Q: What does MACE-MPA-0 (machine-learned potential) give for Ni3In4 [C2/m]?
A: The VRH shear modulus G is 31.22 GPa, the E_VRH is 81.88 GPa, the ν (Hill average) is 0.311, the longitudinal sound velocity vl (polycrystalline) is 3.743 km/s, the isotropic aggregate VS is 1.960 km/s and the Debye characteristic temperature from elastic data is 246.6 K.

Q: What does PET-OMat-S (machine-learned potential) give for Cr12PdRh3 [Fm-3]?
A: The VRH shear modulus G is 74.33 GPa, the E_VRH is 198.8 GPa, the highest zone-center phonon frequency of the computed cell is 269.1 cm-1, the alloy formation enthalpy from the Pm-3n parent compounds Cr3Rh and Cr3Pd is -1.000 meV per atom, the ν (Hill average) is 0.337 and the longitudinal sound velocity vl (polycrystalline) is 5.905 km/s.

Q: What does PET-OMat-S (machine-learned potential) give for Hf6Ga2N [Fm-3m]?
A: The VRH shear modulus G is 41.11 GPa, the E_VRH is 111.7 GPa, the elastic stiffness coefficient c11 is 161.0 GPa, the elastic stiffness coefficient c12 is 117.0 GPa, the elastic stiffness coefficient c44 is 62.42 GPa and the highest zone-center phonon frequency of the computed cell is 511.3 cm-1.

Q: What does PET-OMat-S+D3(BJ) (machine-learned potential) give for HgSe [Pnma]?
A: The VRH shear modulus G is 11.05 GPa, the E_VRH is 28.49 GPa and the ν (Hill average) is 0.290.
Experimentally, HgSe (F-43m) has a shear modulus of 14.8 GPa (isotropic average of measured elastic constants) and a Poisson's ratio of 0.361 (isotropic average of measured elastic constants).

Task: estimate the GGA-PBEsol result for Mg2SeTe [P3m1].
Answer: VRH shear modulus G 12.58 GPa, E_VRH 34.24 GPa, elastic stiffness coefficient c11 59.60 GPa, elastic stiffness coefficient c12 34.49 GPa, elastic stiffness coefficient c13 29.86 GPa and elastic stiffness coefficient c33 60.46 GPa

Task: estimate the PET-OMAD-S (machine-learned potential) result for Li3Ag3Au5 [Cm].
Answer: VRH shear modulus G 34.62 GPa, E_VRH 93.08 GPa, highest zone-center phonon frequency of the computed cell 340.9 cm-1, alloy formation enthalpy from the C2/m parent compounds Li3Au8 and Li3Ag8 -26.14 meV per atom, ν (Hill average) 0.344 and longitudinal sound velocity vl (polycrystalline) 3.400 km/s

Task: estimate the rVV10 result for Sr2SCl2 [C2/m].
Answer: VRH shear modulus G 12.72 GPa, E_VRH 32.50 GPa, elastic stiffness coefficient c11 60.27 GPa, elastic stiffness coefficient c12 18.07 GPa, elastic stiffness coefficient c13 14.26 GPa and elastic stiffness coefficient c33 25.62 GPa

Task: estimate the r²SCAN result for MnRhCoZn [F-43m] (remark: doubtful).
Answer: VRH shear modulus G 67.13 GPa, E_VRH 172.6 GPa, elastic stiffness coefficient c11 179.6 GPa, elastic stiffness coefficient c12 111.3 GPa, elastic stiffness coefficient c44 105.3 GPa and ν (Hill average) 0.285

Task: estimate the MACE-MPA-0 (machine-learned potential) result for Ca2Au3Al4Si2 [Cmmm].
Answer: VRH shear modulus G 33.86 GPa, E_VRH 89.03 GPa, ν (Hill average) 0.315, longitudinal sound velocity vl (polycrystalline) 4.448 km/s, isotropic aggregate VS 2.313 km/s and Debye characteristic temperature from elastic data 284.3 K

Task: estimate the PET-MAD-S 1.6+D3(BJ) (machine-learned potential) result for Pb4AsI5 [C2/m].
Answer: VRH shear modulus G 10.86 GPa, E_VRH 27.54 GPa, ν (Hill average) 0.268, longitudinal sound velocity vl (polycrystalline) 2.276 km/s, isotropic aggregate VS 1.282 km/s and Debye characteristic temperature from elastic data 125.6 K

Task: estimate the WC result for zinc-blende MgSe [F-43m].
Answer: VRH shear modulus G 14.71 GPa, E_VRH 40.03 GPa, elastic stiffness coefficient c11 58.62 GPa, elastic stiffness coefficient c12 42.43 GPa, elastic stiffness coefficient c44 21.93 GPa and ν (Hill average) 0.360

Task: estimate the GGA-PBEsol result for Sn2GeSi [I2_12_12_1].
Answer: VRH shear modulus G 33.18 GPa, E_VRH 83.20 GPa, ν (Hill average) 0.254 and HV (empirical estimate) 5.011 GPa

Q: What does PET-MAD-S 1.6 (machine-learned potential) give for Ti2GaC [R-3m]?
A: The VRH shear modulus G is 99.01 GPa, the E_VRH is 240.0 GPa, the elastic stiffness coefficient c11 is 279.4 GPa, the elastic stiffness coefficient c12 is 69.24 GPa, the elastic stiffness coefficient c13 is 62.80 GPa and the elastic stiffness coefficient c33 is 303.1 GPa.

Task: estimate the PET-OMat-S (machine-learned potential) result for CoAuIn3 [P3m1].
Answer: VRH shear modulus G 30.27 GPa, E_VRH 80.98 GPa, elastic stiffness coefficient c11 113.8 GPa, elastic stiffness coefficient c12 68.74 GPa, elastic stiffness coefficient c13 57.43 GPa and elastic stiffness coefficient c33 156.3 GPa

Task: estimate the SevenNet-l3i5+D3(BJ) (machine-learned potential) result for Sc4Te5Se [C2].
Answer: VRH shear modulus G 17.98 GPa, E_VRH 48.43 GPa, highest zone-center phonon frequency of the computed cell 267.4 cm-1, alloy formation enthalpy from the R-3c parent compounds Sc2Te3 and Sc2Se3 4.439 meV per atom, ν (Hill average) 0.347 and longitudinal sound velocity vl (polycrystalline) 3.808 km/s

Task: estimate the PET-OMAD-S (machine-learned potential) result for Sn6SiGe3 [Imm2].
Answer: VRH shear modulus G 22.04 GPa, E_VRH 57.38 GPa, highest zone-center phonon frequency of the computed cell 343.6 cm-1, alloy formation enthalpy from the Imm2 parent compounds Sn3Si2 and Sn3Ge2 -3.655 meV per atom, ν (Hill average) 0.302 and HV (empirical estimate) 3.328 GPa

Task: estimate the PET-OMat-S (machine-learned potential) result for CsRbK2Sr4Bi4 [I4mm].
Answer: VRH shear modulus G 4.59 GPa, E_VRH 12.38 GPa, highest zone-center phonon frequency of the computed cell 137.7 cm-1, alloy formation enthalpy from the P4mm parent compounds RbKSr2Bi2 and CsKSr2Bi2 0.223 meV per atom, ν (Hill average) 0.348 and longitudinal sound velocity vl (polycrystalline) 2.163 km/s

Q: What does PET-MAD-S 1.6 (machine-learned potential) give for Ba2Sc2Au2TeSe5 [Pm]?
A: The VRH shear modulus G is 24.83 GPa, the E_VRH is 63.34 GPa, the highest zone-center phonon frequency of the computed cell is 252.2 cm-1, the ν (Hill average) is 0.275, the longitudinal sound velocity vl (polycrystalline) is 3.506 km/s and the isotropic aggregate VS is 1.952 km/s.

Task: estimate the rigid-ion Morse (force field) result for BaAl2O4 [C2] (remark: doubtful: the cell is unstable against strain in DFT).
Answer: VRH shear modulus G 24.76 GPa, E_VRH 67.78 GPa, ν (Hill average) 0.369, longitudinal sound velocity vl (polycrystalline) 5.389 km/s, isotropic aggregate VS 2.457 km/s and Debye characteristic temperature from elastic data 336.1 K
In experiments on BaAl2O4 (P63), the Debye temperature is 428 K (polycrystal, calorimetric, relaxation calorimetry).

Task: estimate the PET-OMat-S (machine-learned potential) result for CsRbAu2 [Amm2].
Answer: VRH shear modulus G 6.61 GPa, E_VRH 16.85 GPa, ν (Hill average) 0.274, longitudinal sound velocity vl (polycrystalline) 1.829 km/s, isotropic aggregate VS 1.022 km/s and Debye characteristic temperature from elastic data 98.92 K

Task: estimate the MACE-MPA-0+D3(BJ) (machine-learned potential) result for Mg2Sn2GeO8 [C2].
Answer: VRH shear modulus G 54.57 GPa, E_VRH 143.4 GPa, highest zone-center phonon frequency of the computed cell 667.8 cm-1, alloy formation enthalpy from the C2/m parent compounds Mg2Ge3O8 and Mg2Sn3O8 18.88 meV per atom, ν (Hill average) 0.314 and longitudinal sound velocity vl (polycrystalline) 6.213 km/s

Q: What does PET-MAD-S 1.6 (machine-learned potential) give for PdAsN [P2_13]?
A: The VRH shear modulus G is 79.83 GPa, the E_VRH is 202.9 GPa, the highest zone-center phonon frequency of the computed cell is 669.5 cm-1, the alloy formation enthalpy from the Pa-3 parent compounds PdN2 and PdAs2 is 142.9 meV per atom, the ν (Hill average) is 0.271 and the longitudinal sound velocity vl (polycrystalline) is 5.646 km/s.

Q: What does MACE-MPA-0 (machine-learned potential) give for FeIr3Rh12 [P4/mmm]?
A: The VRH shear modulus G is 160.8 GPa, the E_VRH is 410.4 GPa, the elastic stiffness coefficient c11 is 469.3 GPa, the elastic stiffness coefficient c12 is 229.6 GPa, the elastic stiffness coefficient c13 is 224.8 GPa and the elastic stiffness coefficient c33 is 456.3 GPa.

Task: estimate the PET-OMat-S (machine-learned potential) result for Cu3AgHg2Si2S8 [P1].
Answer: VRH shear modulus G 24.00 GPa, E_VRH 64.22 GPa, highest zone-center phonon frequency of the computed cell 493.4 cm-1, alloy formation enthalpy from the Pmn21 parent compounds Cu2HgSiS4 and Ag2HgSiS4 6.238 meV per atom, ν (Hill average) 0.338 and longitudinal sound velocity vl (polycrystalline) 4.365 km/s

Task: estimate the PET-OMat-S (machine-learned potential) result for Ti2Mo5CrN8 [P3m1].
Answer: VRH shear modulus G 185.1 GPa, E_VRH 463.0 GPa, elastic stiffness coefficient c11 518.1 GPa, elastic stiffness coefficient c12 175.7 GPa, elastic stiffness coefficient c13 185.6 GPa and elastic stiffness coefficient c33 679.5 GPa

Task: estimate the r²SCAN result for RbBr [R3m].
Answer: VRH shear modulus G 6.45 GPa, E_VRH 16.74 GPa, elastic stiffness coefficient c11 19.43 GPa, elastic stiffness coefficient c12 10.01 GPa, elastic stiffness coefficient c13 9.76 GPa and elastic stiffness coefficient c33 27.08 GPa
In experiments on RbBr (Fm-3m), the shear modulus is 6.5 GPa (298 K, Hill average of single-crystal elastic constants, ultrasonic) and the Young's modulus is 17 GPa (polycrystal, 298 K).

Q: What does PET-OMat-S (machine-learned potential) give for Ag2AlGaTe4 [I-4]?
A: The VRH shear modulus G is 16.20 GPa, the E_VRH is 42.96 GPa, the highest zone-center phonon frequency of the computed cell is 288.8 cm-1, the alloy formation enthalpy from the I-42d parent compounds AgAlTe2 and AgGaTe2 is -0.019 meV per atom, the ν (Hill average) is 0.326 and the longitudinal sound velocity vl (polycrystalline) is 3.406 km/s.

Q: What does EAM (force field) give for ZrTi3Pd12 [P-3m1]?
A: The VRH shear modulus G is 32.69 GPa, the E_VRH is 91.09 GPa, the highest zone-center phonon frequency of the computed cell is 243.0 cm-1, the alloy formation enthalpy from the P63/mmc parent compounds TiPd3 and ZrPd3 is -5.013 meV per atom, the ν (Hill average) is 0.393 and the longitudinal sound velocity vl (polycrystalline) is 4.367 km/s.

Q: What does MACE-MPA-0 (machine-learned potential) give for Hf4NbZn5 [P4/mmm] (remark: doubtful: the cell is unstable against strain in DFT)?
A: The VRH shear modulus G is 38.80 GPa, the E_VRH is 104.4 GPa, the elastic stiffness coefficient c11 is 128.7 GPa, the elastic stiffness coefficient c12 is 115.6 GPa, the elastic stiffness coefficient c13 is 99.75 GPa and the elastic stiffness coefficient c33 is 129.1 GPa.

Task: estimate the GGA-PBEsol result for MgCdZnSe3 [Imm2].
Answer: VRH shear modulus G 18.08 GPa, E_VRH 48.83 GPa, ν (Hill average) 0.351, longitudinal sound velocity vl (polycrystalline) 4.061 km/s, isotropic aggregate VS 1.948 km/s and Debye characteristic temperature from elastic data 221.5 K

Q: What does PET-OMat-S (machine-learned potential) give for NdRu2CP [Cmcm]?
A: The VRH shear modulus G is 77.54 GPa, the E_VRH is 203.4 GPa, the highest zone-center phonon frequency of the computed cell is 852.0 cm-1, the ν (Hill average) is 0.312, the longitudinal sound velocity vl (polycrystalline) is 5.796 km/s and the isotropic aggregate VS is 3.032 km/s.

Q: What does SevenNet-0 (machine-learned potential) give for Sn5Si4Ge [Cm]?
A: The VRH shear modulus G is 15.83 GPa, the E_VRH is 43.22 GPa, the highest zone-center phonon frequency of the computed cell is 448.4 cm-1, the alloy formation enthalpy from the Cm parent compounds SnGe and SnSi is 6.054 meV per atom, the ν (Hill average) is 0.365 and the HV (empirical estimate) is 2.390 GPa.